Calculated properties

SevenNet-l3i5 (machine-learned potential) predicts that wurtzite AlSb [No. 186] (-1% biaxial strain in the (11-20) plane) has an average volume per atom of 30.0 Å3/atom. Measurements on unstrained AlSb (F-43m) find a volume of 28.86 Å³/atom (diffraction).
PET-MAD-S 1.6 (machine-learned potential) gives CdMgSSe [No. 25] an average volume per atom of 25.7 Å3/atom.
SevenNet-0 (machine-learned potential) predicts that CuZr [Pm-3m] (-3% biaxial strain in the (111) plane) has an average volume per atom of 17.1 Å3/atom.
PET-MAD-S 1.6 (machine-learned potential) gives Mg₇SeSTe₅ [No. 8] an average volume per atom of 30.7 Å3/atom.
r²SCAN gives Hf₃Mo₃C₂N₄ [No. 164] (at 10 GPa) an average volume per atom of 11.0 Å3/atom.
PET-MAD-S 1.6 (machine-learned potential) predicts that Ti₂N [No. 166] has an average volume per atom of 12.5 Å3/atom. In experiments on Ti2N (I41/amd), the volume is 12.58 Å³/atom (diffraction).
PBE gives NdNi₂GaAl₂ [No. 63] an average volume per atom of 16.7 Å3/atom.
MACE-MPA-0 (machine-learned potential) gives ordered Hg₀.₅Cd₀.₅ [No. 166] an average volume per atom of 24.8 Å3/atom.